Within RPBE, a sheet of MoS2 (+3% uniaxial strain along a shortest lattice vector) is found to have a lowest zone-center optical phonon frequency (negative if imaginary) of 265.6 cm^-1.

Within DFT-r2SCAN, tetragonal Si2CGe in #115 is found to have a V/N of 15 Å3/atom.

Within SevenNet-0 (machine-learned potential), hexagonal hafnium tantalum nitride HfTaN2 in #187 (P = 2 GPa) (remark: without LO-TO splitting) is found to have a highest Γ-point phonon frequency of 636 cm^-1.

hexagonal cesium manganese iodide CsMnI3 in #194 (biaxial ε∥ = +2%, (0001) plane) was studied in MACE-MPA-0 (machine-learned potential), where its elastic strain energy equals 2.708 meV atom⁻¹ and its mean biaxial stress (tension positive) equals 0.487 GPa.

AlIn3O6 in R-3 was studied in DFT-r2SCAN, where its V/N equals 12 Å3/atom.

Within PET-OMAD-S (machine-learned potential), tetragonal SnGeSi14 in #111 is found to have a Hill shear modulus of 45.30 GPa, a Hill Young's modulus EH of 114.8 GPa, a C11 of 125.7 GPa, a C12 of 60.25 GPa, a C13 of 60.22 GPa and a C33 of 126.3 GPa.

Within DFT-PBE, a freestanding sheet of tungsten sulfide WS2 is found to have an in-plane ⟨Y2D⟩ of 137.2 N/m.

rhombohedral gallium aluminum oxide GaAl3O6 in #148 (+3% [0001] uniaxial strain) was studied in PBE0@PBE, where its calculated minimum direct energy gap equals 6.895 eV. In experiments on GaAl3O6 (alloy, R-3c), the band gap is 7.88 eV (film, XPS energy-loss onset).

SrPdGa3 in Cmcm (+2% uniaxial strain along [100]) was studied in DFT-PBEsol, where its average DOS within approximately ±0.2 eV of the Fermi level equals 0.302 states/eV per atom, its elastic strain energy equals 2.206 meV atom⁻¹ and its σ_uniaxial (tensile > 0) equals 1.613 GPa.

cubic Fe-Ag compound Fe3Ag in #221 was studied in PET-OMat-S (machine-learned potential), where its bulk elastic modulus equals 127 GPa.

Within MACE-MPA-0 (machine-learned potential), cubic Sr2OsGeO6 in #225 is found to have a lowest zone-center optical phonon frequency (negative if imaginary) of -146.4 cm^-1.

monoclinic Ge3Si3N8 in #6 ((100)-plane biaxial strain: +1.5%, cell clamped out of plane) was studied in DFT-PBEsol, where its direction-averaged hole mass mh (harmonic mean) equals 1.172 mₑ, its elastic strain energy equals 7.711 meV atom⁻¹ and its mean biaxial stress (tension positive) equals 7.122 GPa.

CoNiSi2 in Pmn21 (+2% biaxial strain in the (001) plane, other dimensions held) was studied in GFN1-xTB (tight binding), where its elastic strain energy equals 10.50 meV atom⁻¹ and its mean biaxial stress (tension positive) equals 5.682 GPa.

Within DFT (LDA), monoclinic Pb2CGe in #8 (biaxial ε∥ = -1%, (100) plane) is found to have a calculated energy band gap of 0.0 eV.

Within GFN1-xTB (tight binding), monoclinic gallium aluminum arsenide GaAlAs2 in #8 is found to have a ΔE vs. Cm order of 3.320 meV atom⁻¹.

trigonal Ge5Si in #156 was studied in PET-OMat-S (machine-learned potential), where its V/N equals 23 Å3/atom.

Within DFT-PBEsol, rhombohedral copper indium telluride CuInTe2 in #166 (remark: without LO-TO splitting) is found to have a highest Γ-point phonon frequency of 134 cm^-1.

rhombohedral lithium silver copper arsenide Li4AgCuAs2 in #160 (lattice parameters set to Li4AgCuSb2 values) was studied in DFT-PBE, where its mean nearest-neighbour distance equals 2.735 Å and its avg. NN distance at the As site (14 neighbors) equals 3.004 Å.

Within DFT (LDA), orthorhombic Mg3SeTe2 in #44 ((010)-plane biaxial strain: +2.25%, cell clamped out of plane) is found to have an elastic strain energy of 7.967 meV atom⁻¹ and a mean biaxial stress (tension positive) of 1.988 GPa.

Within DFT-PBEsol, trigonal magnesium zinc cadmium oxide Mg3Zn2CdO6 in #157 is found to have an electron effective mass m* of 0.22 mₑ.

rhombohedral Cd4SnSeTe4 in #160 was studied in PET-OMAD-S (machine-learned potential) (remark: without LO-TO splitting), where its highest Γ-point phonon frequency equals 140 cm^-1.

8H-SiC in #186 (biaxial ε∥ = -1.5%, (10-10) plane) was studied in HSE06@PBE, where its calculated energy band gap equals 2.6 eV. When unstrained SiC (8H, P63mc) is measured, the band gap is 2.86 eV (indirect, exciton gap).

Within MACE-MPA-0 (machine-learned potential), θ-CuGa2 in P4/mmm (-0.75% biaxial strain in the (001) plane) is found to have an elastic strain energy of 0.580 meV atom⁻¹ and a mean biaxial stress (tension positive) of -0.803 GPa.

Within WC, ferroelectric orthorhombic ZrO2 (biaxial ε∥ = -1%, (001) plane) (remark: doubtful) is found to have an electron effective mass m* of 1.20 mₑ.

rhombohedral Mn2PI in #166 was studied in DFT-PBE, where its calculated energy band gap equals 0.4 eV.

monoclinic PdPtGeSi in #6 (biaxial ε∥ = +1%, (001) plane) was studied in DFT-PBEsol, where its length of lattice vector a equals 5.699 Å, its b-axis length equals 3.629 Å, its lattice parameter c equals 6.016 Å, its density equals 10.74 g cm⁻³, its mean nearest-neighbour distance equals 2.452 Å and its d_min(Pt–first shell) equals 2.421 Å.

hexagonal-diamond Ge in #194 was studied in GFN1-xTB (tight binding), where its lowest zone-center optical phonon frequency (negative if imaginary) equals 49.34 cm^-1.

tetragonal rubidium copper sulfide RbCu4S3 in #123 was studied in DFT-PBEsol, where its average DOS within approximately ±0.2 eV of the Fermi level equals 0.458 states/eV per atom.

hexagonal Cr-Co-Ir compound Cr3Co3Ir2 in #187 (biaxial ε∥ = +1.6%, (0001) plane) was studied in PET-MAD-S 1.6 (machine-learned potential), where its V/N equals 12 Å3/atom.

Within PBE+D3(BJ), tetragonal SnSi4C5 in #119 is found to have a direction-averaged hole mass mh (harmonic mean) of 0.527 mₑ.

Within DFT-PBE, trigonal indium aluminum phosphide In2AlP3 in #156 is found to have a V/N of 24 Å3/atom.

Within DFT-PBEsol, Y4Sc2InGaN8 in Cm (-3.6% biaxial strain in the (001) plane, other dimensions held) is found to have a mean nearest-neighbour distance of 2.226 Å, a d_min(Ga–first shell) of 2.153 Å and a maximum first-shell Ga–neighbour separation r_max of 2.240 Å.